Simulation summary

We ran G0W0 with spin-orbit coupling on Mg8GeSi3O16 [Cm, monoclinic] and found that its calculated band gap is 7.6 eV. When Ba5AuSb3 [P63/mcm, hexagonal] is calculated with r2SCAN, the calculated least direct gap is 0.21 eV. When Sr3O2 [Ia-3, cubic] is calculated with the learned potential PET-MAD, at its own relaxed structure and not DFT's, the volume in a learned potential, at its own relaxed structure is 22.67 Å³ per atom, the formation energy in a learned potential, at its own relaxed structures is -2.015 eV per atom and the energy above rivals in a learned potential, at its own relaxed structures is 383 meV per atom. We ran r2SCAN on V2GeAs(20-1) surface [P21/m, monoclinic] and found that its surface energy is 1.5 J/m². When Cu5Si3 [P1] (no spin) is calculated with r2SCAN, the volume is 13 Å³ per atom. We ran HSE06 on AuF4 [Fdd2, orthorhombic] and found that its calculated least direct gap is 2.09 eV. We ran r²SCAN+U on Ni3HfO5 [Cmcm] and found that its net moment is 0.0 μB per atom. When TaFeSi [Pnma, orthorhombic] (no spin) is calculated with r2SCAN, the energy of formation is -0.5 eV per atom. We ran r2SCAN on MgSc2ZrO6 [Ibca, orthorhombic] and found that its density is 4.23 g/cm³, its energy above competing phases is 11 meV/atom and its cohesive energy is 6.88 eV/atom. We ran r2SCAN on ordered W4.75Mo0.25Si [P4/mmm, tetragonal] and found that its volume is 15 Å³ per atom. When CdIn2P2Te [Imm2, orthorhombic] (light: sun, lifetime: 1, gap: HSE06, bands: semilocal) is calculated with a photovoltaic cell's simulation (drift-diffusion, with HSE06's gap and AMSET on r²SCAN's bands), the cell efficiency in sunlight is 15.0 %, the open-circuit voltage in sunlight is 0.51 V, the short-circuit current per watt in sunlight is 404 mA/W and the fill factor in sunlight is 72 %. We ran r2SCAN on ThC (thorium monocarbide) [P3m1, trigonal] and found that its density is 10.51 g/cm³, its energy above competing phases is 33 meV/atom and its states at Fermi level is 0.33 per eV per atom. Experiment gives ThC (NaCl type, Fm-3m) a density of 10.67 g/cm³ (x-ray). When NiCoSnO5 [P21/c, monoclinic] is calculated with r²SCAN+U+rVV10, the energy of formation is -1.4 eV per atom. When HfTi3O5 [P-1, triclinic] is calculated with r²SCAN+U, the density is 6.24 g/cm³ and the energy above competing phases is 95 meV/atom. When AlZrMoS5 [R-3m, rhombohedral] is calculated with r²SCAN+rVV10, the net moment is 0.0 μB per atom. We ran r2SCAN on ZnWN2 [R3m, rhombohedral] and found that its energy of formation is -0.4 eV per atom. We ran r²SCAN+U on Mn2IF3 [Pc] and found that its energy of formation is -2.4 eV per atom. We ran r²SCAN+DMFT at 600 K, paramagnetic on FeOBr (iron oxybromide) [Pmmn, orthorhombic] (double counting: following, kelvin: 600) and found that its paramagnet's gap by DMFT is 3.3 eV, its paramagnet's largest lasting local moment along one axis by DMFT is 4.70 μB and its largest instantaneous local moment along one axis by DMFT is 4.73 μB. We ran r²SCANh on Fe3ScO6 [C2/c, monoclinic] and found that its calculated band gap is 2.8 eV. We ran r2SCAN on a (100)-oriented surface of Ba(BF4)2 (barium tetrafluoroborate) [Fddd, orthorhombic] and found that its surface energy is 0.3 J/m². We ran r2SCAN on LaAl4Si3 [C2/m, monoclinic] and found that its energy of formation is -0.2 eV per atom. When CaZnMnN2 [P3m1, trigonal] is calculated with r2SCAN, the energy of formation is -0.6 eV per atom. When NiWO4 (nickel tungstate) [Pc, monoclinic] is calculated with r²SCAN+U+rVV10, the largest atomic moment is 1.70 μB, the magnetisation is 0.00 T and the lead of parallel spins over the best other order is -2.3 meV per magnetic atom. In the lab, NiWO4 (P2/c) shows an ordered moment of 2.25 μB (single crystal, for Ni, single-crystal neutron diffraction). When CaZnUO5 [P21/m, monoclinic] is calculated with r2SCAN, the density is 7.05 g/cm³, the energy above competing phases is 52 meV/atom and the cohesive energy is 5.87 eV/atom. When wurtzite mercury selenide(10-10) surface is calculated with r2SCAN, the surface energy is 0.2 J/m². When Hf3MoAs6 [Pmc21, orthorhombic] (compare: mixture) is calculated with BEEF-vdW, the formation energy in BEEF-vdW is -0.577 eV per atom, the spread of the formation energy over BEEF-vdW's ensemble is 0.146 eV per atom, the spread of the energy above the mixture of its competing phases is 11 meV per atom and the share of the ensemble in which it lies below the mixture of its competing phases is 0.00 %. We ran r2SCAN on KTa36W4Te10 [I4/m, tetragonal] (no spin) and found that its density is 12.69 g/cm³, its cohesive energy is 6.87 eV/atom and its states at Fermi level is 0.606 per eV per atom. When LaSnTaO6 [P-1, triclinic] (no spin) is calculated with r²SCAN+rVV10, the energy of formation is -3.0 eV per atom. When PtTi2O6 [P-31m, trigonal] is calculated with r2SCAN, the volume is 10 Å³ per atom. When Hf2CuSi3 [Pnma, orthorhombic] is calculated with r2SCAN, the density is 8.97 g/cm³, the energy above competing phases is 150 meV/atom, the cohesive energy is 5.57 eV/atom and the states at Fermi level is 0.34 per eV per atom. We ran r2SCAN on ScZr3N5 [Cmcm, orthorhombic] and found that its volume is 12 Å³ per atom. We ran r²SCAN+D4 on chalcopyrite ZnGeSb2 [I-42d, tetragonal] and found that its net moment is 0.0 μB per atom.